Q: What does PBE+D2 give for Ag1 Br6 Rb2 Sc1 in Fm-3m (+4.5% equibiaxial strain in (111))?
A: The calculated energy gap is 2.68 eV.

Q: What does GGA-PBEsol give for Ge1 Mg1 N2 in Pna2_1 (cell parameters taken from MgSiN2)?
A: The calculated energy gap is 3.45 eV.
In the lab, Ge1 Mg1 N2 (Pna21) shows a band gap of 4.28 eV (film, optical transmittance).

Task: estimate the GGA-PBEsol result for Br3 Cl3 Cs2 Pb2 in P-4m2.
Answer: calculated energy gap 1.61 eV
In the lab, CsPbBr1.5Cl1.5 (alloy, Pnma) shows a band gap of 2.72 eV.

Task: estimate the DFT-LDA result for Hf1 O6 Sn1 Zr1 in P3m1.
Answer: calculated energy gap 2.29 eV

Q: What does HSE06@PBE give for Ge2 Hf1 O8 Si1 in P3?
A: The calculated energy gap is 5.40 eV.

Q: What does HSE06@PBE give for Pb2BiTaO6 in Amm2 (+0.5% biaxial strain in the (001) plane) (remark: doubtful: the step to a band edge, which was taken from another method's bands, may not hold here)?
A: The calculated energy gap is 2.40 eV.

Task: estimate the B3LYP result for NaCl-type RbI (P = 1 GPa).
Answer: calculated energy gap 5.29 eV
When RbI (rocksalt, Fm-3m) at ambient pressure is measured, the band gap is 6.1 eV.

Q: What does GGA-PBE give for CsPbClBr2 in P4/mmm?
A: The calculated energy gap is 1.36 eV.
In experiments on CsPbClBr2 (phase not stated), the band gap is 2.57 eV (polycrystal).

Task: estimate the TPSS result for As3 Ga5 P2 in R3m.
Answer: calculated energy gap 1.05 eV
Experiment gives GaAs0.6P0.4 (alloy, F-43m) a band gap of 1.91 eV (300 K).

Task: estimate the r²SCAN result for Cu2 O2 Sr1 in I4_1/amd.
Answer: calculated energy gap 2.14 eV
Experiment gives it a band gap of 3.3 eV (298 K).

Q: What does HSE give for Ag1 Bi2 Br1 S3 in P2_1/m (-1.2% uniaxial deformation along [100])?
A: The calculated energy gap is 1.32 eV.

Task: estimate the GGA-PBEsol result for Ag4 Cu3 In3 in Amm2 (P = 10 GPa).
Answer: calculated energy gap 0.00 eV